Q: What does revPBE give for Ti7MoN8 (No. 10)?
A: The density of states within about 0.4 eV of the Fermi level is 0.422 states/eV per atom.

Task: estimate the PW91 result for ordered Sn0.5Si0.5O2 (No. 65).
Answer: computed band gap 1.83 eV

Task: estimate the GGA-PBE result for PbSi2N4 (No. 6).
Answer: volume 12.6 Å³/atom

Q: What does GGA-PBEsol give for alpha-cristobalite germanium dioxide (remark: doubtful)?
A: The volume is 14.9 Å³/atom.
In experiments on GeO2 (P42/mnm), the volume is 9.22 Å³/atom (diffraction).